Computed values

crystal & symmetry & method & remark & hole conductivity effective mass (directional harmonic mean) [mₑ] & measured \\
\hline
trigonal Ga₄TeSeS₂ & P3m1, trigonal & rVV10 & doubtful: the gap is so narrow that the bands may be inverted & 0.261 & - \\
cubic perovskite CsPbBr₃ & - & DFT-LDA & - & 0.150 & CsPbBr3 (Pnma): hole mass = 0.26 m_e (angle-resolved photoelectron spectroscopy) \\